Calculated properties

Compound  Space group  Case  experiment  Theory  Remark  Result
Y2Ag2Ga  Cmmm  -  -  MACE-MPA-0 (machine-learned potential)  -  average volume per atom 22.8 A^3/atom
Sr2Ag2PAs  P-6m2  at 4 GPa  -  hybrid DFT (HSE06)  without LO-TO splitting  maximum zone-center phonon frequency (no LO-TO splitting) 247 cm^-1
RaN2  C2/c  -  -  hybrid DFT (HSE06)  -  DOS near E_F (about ±0.2 eV) 0.440 states/eV per atom
NbRuIr2  P4/mmm  -  -  hybrid DFT (HSE06)  -  E_f -0.64 eV per atom
BaLaIr2Ge2  P4mm  -  -  hybrid DFT (HSE06)  doubtful: it relaxed to a cell whose proportions differ from the given one's by over 8%  min. optical phonon freq. at Γ (imag. as negative) 80.01 cm^-1
Mn3Fe2  P4/mmm  -  -  OFR2  doubtful: it includes the strain energy of another functional's geometry  E_f 0.08 eV per atom
HfTi2SiO8  Cmm2  at 3 GPa  -  r2SCAN+D3(BJ)-ATM  -  theoretical band gap E_g 2.14 eV
alpha-SnS  Pnma  +1% biaxial strain in the (100) plane  unstrained SnS (Pnma): volume = 24.54 Å³/atom (diffraction)  DFT-PBEsol  doubtful: it relaxed to a cell whose proportions differ from the given one's by over 8%  average volume per atom 23.7 A^3/atom